{"compound": "Ag₄Sn", "space_group": "R-3m, #166", "method": "vdW-DF-cx", "density [g/cm³]": 9.86, "energy above competing phases [meV/atom]": 100, "states at Fermi level [per eV per atom]": 0.29, "measured": "Ag4Sn (Mg type (hP2), P63/mmc): density 10 g/cm³"}
{"compound": "AlGaSi₂Tc₂", "space_group": "P4mm, #99", "method": "r2SCAN meta-GGA", "density [g/cm³]": 7.20, "energy above competing phases [meV/atom]": -7, "cohesive energy [eV/atom]": 5.31}
{"compound": "F₁₀Mn₂V₃", "space_group": "C2/m, #12", "method": "r2SCAN+U", "formation energy [eV/atom]": -3.0}
{"compound": "SrSn2Sb2", "space_group": "R-3m", "method": "HSE06 with spin-orbit coupling", "band gap by HSE06 with spin-orbit coupling [eV]": 0.00, "inversion energy by HSE06 (negative if inverted) [eV]": -0.04, "topological band gap by HSE06 [eV]": 0.00}
{"compound": "As₄Cs₂Fe₃Mn", "space_group": "C222, #21", "method": "r2SCAN meta-GGA", "density [g/cm³]": 5.24, "cohesive energy [eV/atom]": 3.47, "states at Fermi level [per eV per atom]": 0.185}
{"compound": "Bi₉InSb₂", "space_group": "P-3m1, #164", "method": "r2SCAN+rVV10, from the optical spectrum", "plasma energy of the free electrons [eV]": 7.07}
{"compound": "AsGaMgS", "space_group": "R3m, #160", "method": "r2SCAN meta-GGA", "volume [Å³/atom]": 23}
{"compound": "B₄CoMn₃", "space_group": "Cmc2₁, #36", "method": "r2SCAN meta-GGA", "largest atomic moment [μB]": 2.33, "magnetisation [T]": 1.29, "size of the spin polarisation at Fermi level [%]": 19, "lead of parallel spins over the best other order [meV per magnetic atom]": 58}
{"compound": "chalcopyrite cadmium tin arsenide", "method": "HSE06 hybrid DFT", "calculated least direct gap [eV]": 0.22, "density [g/cm³]": 5.57, "energy above competing phases [meV/atom]": -63, "measured": "band gap 0.26 eV (chalcopyrite, 298 K), density 5.72 g/cm³ (chalcopyrite)"}
{"compound": "rutile hafnia (100) surface", "method": "r2SCAN meta-GGA", "surface energy [J/m2]": 1.5}
{"compound": "GaSiSe", "space_group": "R-3m", "method": "HSE06 with spin-orbit coupling where it matters", "mean electron effective mass [m_e]": 0.17}
{"compound": "wurtzite lanthanum nitride", "space_group": "P6₃mc, #186", "method": "r2SCAN, at 0 K, by one route", "spontaneous polarisation [μC/cm²]": 57.0}
{"compound": "silicon dioxide", "space_group": "P2₁2₁2₁, #19", "method": "r2SCAN meta-GGA", "volume [Å³/atom]": 15, "measured": "SiO2 (P3221): volume 12.56 Å³/atom (diffraction)"}
{"compound": "BiInPt₄Te₂", "space_group": "P-6m2, #187", "method": "r2SCAN meta-GGA", "shear modulus [GPa]": 32, "Young's modulus [GPa]": 89}
{"compound": "Bi₂CaHg₂Na₂Sr", "space_group": "I-42d, #122", "system": "temperature: 300, bands: hse06, carriers: holes, doping: 19", "method": "r2SCAN's bands fitted to HSE06's (with spin-orbit coupling)", "band gap of the bands used, in HSE06 with spin-orbit coupling [eV]": 0.13}
{"compound": "F₇PSi (201) surface", "space_group": "P2₁3, #198", "method": "r2SCAN+rVV10", "surface energy [J/m2]": 0.1}
{"compound": "LiDy4MgHfTaO12", "space_group": "P-1", "method": "r2SCAN+rVV10", "remark": "4f moments left out", "net magnetic moment [μB/atom]": 0.0}
{"compound": "N₃Ti₃Zr (001) surface", "space_group": "C2/m, #12", "method": "r2SCAN meta-GGA", "surface energy [J/m2]": 2.2}
{"compound": "C₁₄PSi₁₃", "space_group": "R3, #146", "system": "compare: mixture", "method": "RPBE against the same mixture relaxed again", "energy in RPBE above the mixture of its competing phases [meV per atom]": 44}
{"compound": "Au₃CsIn₆", "space_group": "R-3m, #166", "method": "r2SCAN meta-GGA", "net magnetic moment [μB/atom]": 0.0}
{"compound": "CdMgSb₄Zn₂", "space_group": "P2₁, #4", "system": "temperature: 900, bands: hse06, carriers: holes, doping: 19", "method": "strained cells' levels (r2SCAN, without spin-orbit coupling)", "holes' deformation potential [eV]": 1.4}
{"compound": "Ca2AgTaO6", "space_group": "P21/m", "method": "HSE06 hybrid DFT", "calculated least direct gap [eV]": 1.87}
{"compound": "tellurium dioxide", "space_group": "Pnma, #62", "method": "r2SCAN meta-GGA", "volume [Å³/atom]": 15, "measured": "TeO2 (P41212): volume 14.70 Å³/atom (diffraction)"}
{"compound": "diphosphorus trisulfide", "space_group": "P2₁, #4", "method": "HSE06 hybrid DFT", "calculated least direct gap [eV]": 2.94}